Calculated properties

tetragonal As2Pd2Sr (P4/nmm, tetragonal) / DFT (PBEsol) / computed band gap Eg: 0.00 eV [measured: As2Pd2Sr (ThCr2Si2 type, collapsed tetragonal, I4/mmm): band gap = 0 eV (a metal, no gap)]
wurtzite GaN (P63mc), (10-10) surface, 13.9 Å film / HSE06@PBE / computed band gap Eg: 2.66 eV [measured: bulk GaN (hexagonal, P63mc): band gap = 3.4 eV]
o-silicon phosphide, sheet, 1 layer / HSE06@PBE / computed band gap Eg: 2.57 eV [measured: bulk SiP (Cmc21): band gap = 1.71 eV]
tetragonal AlB2N3 (I-4m2, tetragonal), (100) surface, 8.1 Å film / HSE06@PBE / computed band gap Eg: 2.81 eV
AuCu (Pmmn), (100) surface, 5.6 Å film / DFT-LDA / computed band gap Eg: 0.00 eV
rhombohedral ordered Zr0.5Ti0.5N (R-3m, rhombohedral), (11-20) surface, 6.3 Å film / optB88-vdW / computed band gap Eg: 0.00 eV
rock-salt HfN (Fm-3m), (001) surface, 20.4 Å film / DFT (PBE) / computed band gap Eg: 0.00 eV [measured: bulk HfN (Fm-3m): band gap = 0 eV (a metal, no gap)]
InAl3As4 (Cm), (010) surface, 10.2 Å film / HSE06@PBE / computed band gap Eg: 1.44 eV
orthorhombic titanium orthosilicate (Cmmm, orthorhombic) / HSE06 hybrid DFT / computed band gap Eg: 2.61 eV
zinc-blende ZnS (F-43m), (110) surface, 5.7 Å film / DFT (PBEsol) / computed band gap Eg: 2.30 eV [measured: bulk ZnS (zincblende, F-43m): band gap = 3.68 eV (300 K)]
AlGa2P3, (010) film, about 12 Å thick ({110} on the underlying cubic axes) / r2SCAN meta-GGA / computed band gap Eg: 1.51 eV
monoclinic N3Nb5V (Cm, monoclinic), (010) surface, 18.2 Å film / DFT (PBE) / computed band gap Eg: 0.00 eV
orthorhombic As2FeKMn (Cmme, orthorhombic) / DFT-LDA / computed band gap Eg: 0.00 eV
trigonal CdMgO6Zn4 (P3, trigonal) / GW (G₀W₀@PBE) / computed band gap Eg: 1.92 eV
Sr2ZrTiO6 (I4/m) / HSE03 / computed band gap Eg: 3.86 eV
hexagonal GePdW (P-62m, hexagonal) / r2SCAN meta-GGA / computed band gap Eg: 0.00 eV
tetragonal CdMn2Si (P4/mmm, tetragonal), (110) surface, 7.7 Å film / DFT (PBEsol) / computed band gap Eg: 0.00 eV
HT-clinoenstatite magnesium metasilicate, (001) surface, 9.9 Å film / HSE06@PBE / computed band gap Eg: 4.77 eV [measured: bulk MgSiO3 (enstatite, Pbca): band gap = 8.8 eV (300 K, normal-incidence specular reflectance)]
orthorhombic LiN3Si2 (Cmc2_1, orthorhombic) / PBE0 / computed band gap Eg: 7.29 eV [measured: band gap = 6.4 eV (powder)]
Hg5Se2Te3 (Imm2), (100) surface, 6.9 Å film / revPBE+D3 / computed band gap Eg: 1.14 eV
orthorhombic CdO4SiZn (Imma, orthorhombic) / TPSS / computed band gap Eg: 1.86 eV
hexagonal gallium(II) sulfide (P-6m2, hexagonal) / HSE06@PBE / computed band gap Eg: 2.25 eV [measured: GaS (beta polytype, hexagonal, P63/mmc): band gap = 2.59 eV (77 K)]
tetragonal Ge3LaRh (I4mm, tetragonal), (100) surface, 8.8 Å film / DFT-LDA / computed band gap Eg: 0.00 eV [measured: bulk Ge3LaRh (I4mm): band gap = 0 eV (a metal, no gap)]
2H-WTe2 (P63/mmc), sheet, 2 layers / HSE06@PBE / computed band gap Eg: 1.43 eV [measured: WTe2 (1T', 6-layer polytype): band gap = 0.06 eV (quantum spin Hall monolayer on bilayer graphene/6H-SiC, scanning tunneling spectroscopy)]